Crystal & Space group & measured & Theory & Result \\
\hline
LaAgTeSe & #166 & - & r2SCAN+rVV10 & hole mass (in the ab plane) 0.92 m_e; hole mass (along c) 1.8 m_e \\
ZrAg$_{4}$Zn$_{5}$ & #123 & - & r2SCAN meta-GGA & absorption of a small sphere in water (400 to 700 nm) 22 μm²/μm³; absorption of a small sphere in water (700 to 1350 nm) 2.1 μm²/μm³ \\
RhZr2Te4 & C2/m & - & r2SCAN+rVV10 & states at Fermi level with spin-orbit coupling 0.59 per eV per atom \\
TiTa$_{2}$Sb & #40 & - & r2SCAN meta-GGA & states at Fermi level with spin-orbit coupling 1.06 per eV per atom \\
CsGeVI$_{6}$ & #5 & - & r2SCAN+U+rVV10 & Curie temperature 19 K; mean field temperature 39 K; Curie Weiss temperature 39 K; magnon bandwidth 15 meV \\
Nb$_{3}$Co$_{4}$B$_{7}$ & #63 & - & r2SCAN meta-GGA & elastic constant (C44) 192 GPa; elastic constant (C55) 205 GPa; elastic constant (C66) 209 GPa \\
Sr2PdAl3 & P63/mmc & - & r2SCAN meta-GGA & permittivity at 633 nm (ε1) -1.4; permittivity at 633 nm (ε2) 16 \\
Tl$_{3}$Mn$_{2}$VSe$_{6}$ & #12 & - & r2SCAN meta-GGA & net moment 0.85 μB per atom \\
NbTe$_{3}$ & #63 & - & r2SCAN+rVV10 & interband ε2 (0.5 eV) 11; interband ε2 (0.75 eV) 13; interband ε2 (1 eV) 16; interband ε2 (1.25 eV) 14; interband ε2 (1.5 eV) 15; interband ε2 (2 eV) 18 \\
KNaPt(CN)$_{4}$·3H$_{2}$O & #9 & - & r2SCAN+rVV10 & electron mass (along c) 0.14 m_e; electron mass (along b) 13 m_e; electron mass (normal to the bc plane) 18 m_e \\
ScAg$_{6}$Zn$_{5}$ & #65 & - & r2SCAN meta-GGA & electrons per atom (filled shells, Sc 3d) 2.1; band centre from the Fermi level (filled shells, Sc 3d) -2.12 eV; electrons per atom (filled shells, Ag 4d) 9.8; band centre from the Fermi level (filled shells, Ag 4d) -5.41 eV; electrons per atom (filled shells, Zn 3d) 10; band centre from the Fermi level (filled shells, Zn 3d) -7.74 eV \\
AgGeH$_{2}$F$_{8}$ & #2 & - & HSE06 hybrid DFT & theoretical band gap 3.09 eV \\
beta′-LiNiPO$_{4}$ & - & LiNiPO4 (Pnma): ordered moment = 2.2 μB (for Ni, give or take 0.2, at 5 K, by neutron diffraction, on a single crystal) & r2SCAN+U & largest spin moment within a sphere 1.73 μB; best other order less best altermagnet -3.1 meV per magnetic atom \\
AgIn$_{5}$S$_{8}$ & #5 & - & r2SCAN+rVV10 & electrons per atom (filled shells, Ag 4d) 9.8; band centre from the valence band top (filled shells, Ag 4d) -2.66 eV; electrons per atom (filled shells, In 5s) 0.9; band centre from the valence band top (filled shells, In 5s) -6.66 eV; electrons per atom (filled shells, In 5p) 1.5; electrons per atom (filled shells, S 3p) 4.6 \\
aluminogermanate sodalite Li$_{4}$Al$_{3}$Ge$_{3}$O$_{12}$I & - & - & r2SCAN meta-GGA & field gradient Vzz (O) 8.82 ×10²¹ V/m²; field gradient's asymmetry (O) 0.50; quadrupole coupling size (O) 5.46 MHz; highest NQR line (O) 1.57 MHz; field gradient Vzz (I) 0.00 ×10²¹ V/m² \\
Zn$_{2}$InGa$_{2}$ & #139 & - & r2SCAN meta-GGA & states at the Fermi level per eV per atom of its element (Zn 3d) 0.010; states at the Fermi level per eV per atom of its element (In 5s) 0.15; states at the Fermi level per eV per atom of its element (In 5p) 0.25; states at the Fermi level per eV per atom of its element (Ga 4s) 0.10; states at the Fermi level per eV per atom of its element (Ga 4p) 0.28 \\